Calculated properties

Formula & Space group & Case & Functional & Result & observed \\
\hline
hexagonal Gd3Ni2CuPb12 & P-62m & - & PBE+U & largest spin moment on one atom 7.020 μB & - \\
rhombohedral MgCd2Zn2S5 & R3m & at 4 GPa & mBJ & hole mass (harmonic mean over directions) 0.725 m_e & - \\
AlN & - & -0.8% uniaxial strain along [0001] & DFT (LDA) & volume 10.2 Å³ per atom & unstrained AlN (P63mc): volume = 10.43 Å³/atom (diffraction) \\
orthorhombic Ag5Cl3I2 & Immm & - & DFT-PBEsol & volume 22.9 Å³ per atom & - \\